Calculated properties

thortveitite-type indium germanate (C2/m, #12) was studied in HSE, where its calculated maximum bandgap in the neighbourhood of the Fermi energy equals 3.889 eV and its calculated HOMO-LUMO energy gap ΔE<sub>HL</sub> equals 3.889 eV. When In2Ge2O7 (C2/m) is measured, the band gap is 4.43 eV.
B2 Mo<sub>0.5</sub>W<sub>0.5</sub> (Pm-3m, #221) was studied in r²SCAN, where its polycrystalline shear wave velocity equals 3.135 km s⁻¹ and its θ<sub>D</sub> from elastic constants equals 415.1 K.
Within r²SCAN, a neutral Ni vacancy in Ca2RhNiGe2 (P-4m2) (24-atom cell, from the pure elements) is found to have a ΔE<sub>f</sub> of 0.73 eV.
Within HSE, an ordered SnAs<sub>0.8</sub>P<sub>0.2</sub>(1 0 0) slab (I4/mmm, #139) (6.0 Å film) is found to have a calculated band-gap energy of 0.00 eV.
A neutral vacant oxygen site in Sc<sub>3</sub>GaO (Pm-3m, #221) (40-atom cell) was studied in r²SCAN, where its average displacement of first-nearest-neighbor atoms away from the defect site equals -0.009 Å and its maximum host-atom displacement Δr<sub>max</sub> equals 0.009 Å.
MgSn<sub>4</sub>Te<sub>5</sub> (R-3m, #166) was studied in PET-MAD-S 1.6 (machine-learned potential), where its lowest optical phonon frequency at Γ (imaginary shown as negative) equals 30.93 cm^-1.
CoPd<sub>3</sub>Ni<sub>3</sub> (Imm2, #44) was studied in GGA-PBEsol, where its DOS near E<sub>F</sub> (about ±0.4 eV) equals 1.324 states/eV per atom, its spin polarization around the Fermi energy equals -62.14 % and its maximum local spin moment equals 1.960 μB.
The (100) surface of Ti2NbPd8 (C2/m) (13.2 Å film) was studied in r²SCAN+rVV10, where its vacuum work function equals 3.79 eV.
A thin film exposing the (001) face of Ti<sub>3</sub>Zn<sub>2</sub>O (about 8 Å thick (on the ordered crystal's own axes)) was studied in r²SCAN, where its calculated band-gap energy equals 0.00 eV.
Aluminum incorporated on the niobium sublattice in scheelite lanthanum niobate (1 in 8) was studied in DD-r²SCANH (remark: doubtful: the run may have ended in a false, metastable or unconverged electronic or spin state), where its calculated maximum bandgap in the neighbourhood of the Fermi energy equals 4.086 eV and its calculated HOMO-LUMO energy gap ΔE<sub>HL</sub> equals 0.000 eV. In experiments on LaNbO4 (C2/c), the optical gap is 4.35 eV (from a fit that allows for excitons, at an unstated temperature, by diffuse reflectance, on a powder).
Within GGA-PBEsol, a neutral cobalt self-interstitial in HgCoC<sub>4</sub>N<sub>4</sub>S<sub>4</sub> (C2, #5) (28-atom cell) (remark: doubtful: it relaxed to a cell whose proportions differ from the given one's by over 8%) is found to have a calculated HOMO-LUMO energy gap ΔE<sub>HL</sub> of 0.141 eV.
Within GGA-PBEsol, nickel incorporated on the cobalt sublattice in HfCo<sub>4</sub>Ag (F-43m, #216) (1 in 16) is found to have a DOS near E<sub>F</sub> (about ±0.4 eV) of 1.209 states/eV per atom, a spin polarization around the Fermi energy of -57.08 %, a net μ<sub>spin</sub> per cell of 16.91 μB and a maximum local spin moment of 1.272 μB.
a LaPtAuSi<sub>2</sub>(1 0 0) slab (P4/nmm, #129) (6.5 Å film) was studied in PET-OMat-S (machine-learned potential), where its surface energy per unit area equals 1.15 J/m^2.
Ba<sub>2</sub>H<sub>3</sub>Br (P-3m1, #164) was studied in HSE, where its calculated maximum bandgap in the neighbourhood of the Fermi energy equals 3.054 eV and its calculated HOMO-LUMO energy gap ΔE<sub>HL</sub> equals 3.054 eV.
Within r²SCAN, WCo<sub>2</sub>Ni (I-4m2, #119) is found to have a DOS near E<sub>F</sub> (about ±0.2 eV) of 0.667 states/eV per atom, a mean carrier speed at the Fermi energy of 2.687 10⁵ m/s, a spin polarization around the Fermi energy of 9.20 % and a maximum local spin moment of 1.477 μB.
Zn substituting for Cu in Pt2CuS4 (P2/m) (1 in 4) was studied in r²SCAN, where its a-axis lattice constant equals 6.261 Å, its b-axis lattice constant equals 6.935 Å, its lattice parameter c equals 6.488 Å, its mean dopant–neighbour distance over the 4 closest atoms equals 2.364 Å and its relative variation of the volume per atom equals 1.046 %.
The (0 1 0) surface of lead hafnate (PbHfO<sub>3</sub>) (P2<sub>1</sub>/m, #11) (8.6 Å film) was studied in HSEsol, where its CBM depth below vacuum equals 1.98 eV.
Within HSE, a La<sub>2</sub>Ni<sub>2</sub>Ga(1 0 0) slab (Cmmm, #65) (5.9 Å film) (remark: doubtful: it includes the strain energy of another functional's geometry) is found to have a surface energy per unit area of 1.14 J/m^2.
Within AM05, a NbSiSb(1 0 0) slab (P4/nmm, #129) (5.4 Å film) is found to have a vacuum work function of 4.18 eV.
AlSnO3 (P-31m) was studied in r²SCAN, where its electron band mass equals 0.35 m_0.
Within PET-OMat-S (machine-learned potential), bismuth incorporated on the tellurium sublattice (next to 4 Hg) in ordered Mg<sub>0.2</sub>Cd<sub>0.4</sub>Hg<sub>0.4</sub>Te (F222, #22) (1 in 15) is found to have a substitution energy of 1.00 eV.
A neutral vacant selenium site (site 1 of 2) in La<sub>4</sub>BiAsSe<sub>2</sub> (P2/m, #10) (32-atom cell) was studied in r²SCAN, where its DOS near E<sub>F</sub> (about ±0.4 eV) equals 0.508 states/eV per atom.
A neutral Ir vacancy (site 2 of 2) in Zr2MnIr2NiAl2 (P-4m2) (32-atom cell, from the pure elements) was studied in MACE-MPA-0 (machine-learned potential), where its ΔE<sub>f</sub> equals 1.57 eV.
Within rVV10, tellurium incorporated on the iodine sublattice in bismuth selenoiodide (BiSeI) (P2<sub>1</sub>/m, #11) (1 in 8) (remark: doubtful) is found to have a net μ<sub>spin</sub> per cell of 0.333 μB and a maximum local spin moment of 0.108 μB.
Within HSE, a W<sub>2</sub>Fe<sub>3</sub>Si(10-10) slab (P6<sub>3</sub>/mmc, #194) (4.1 Å film) (remark: doubtful: it includes the strain energy of another functional's geometry) is found to have a surface energy per unit area of 3.28 J/m^2.
Within r²SCAN, Sr<sub>2</sub>ZnAl<sub>3</sub> (Cm, #8) is found to have a formation energy per atom of -0.30 eV atom⁻¹.
Within r²SCANh, a neutral vacant cadmium site (4-fold site) in Cd<sub>2</sub>Sn<sub>3</sub>ZnO<sub>6</sub> (Cm, #8) (24-atom cell) is found to have a calculated maximum bandgap in the neighbourhood of the Fermi energy of 0.984 eV and a calculated HOMO-LUMO energy gap ΔE<sub>HL</sub> of 0.984 eV.
Within LDA, the (110) surface of MoFe2Pt3 (P4/mmm) (3.8 Å film) is found to have a magnetic moment of 1.20 μB per atom.
a Co<sub>2</sub>AgCu(11-20) slab (R3m, #160) (3.9 Å film) was studied in HSE12s (remark: doubtful: the run may have ended in a false, metastable or unconverged electronic or spin state), where its vacuum work function equals 3.82 eV.
The (110) surface of Fe8Ni (I4/mmm) (11.9 Å film) was studied in GGA-PBEsol, where its calculated band-gap energy equals 0.00 eV.
ordered PdIn<sub>0.5</sub>Al<sub>0.5</sub> (P4/mmm, #123) was studied in r²SCAN+SOC (remark: doubtful: it includes the strain energy of another functional's geometry), where its formation energy per atom equals -0.73 eV atom⁻¹.
Sr2Au2Sb (P4/mbm) was studied in LDA, where its formation energy per atom equals -0.80 eV atom⁻¹.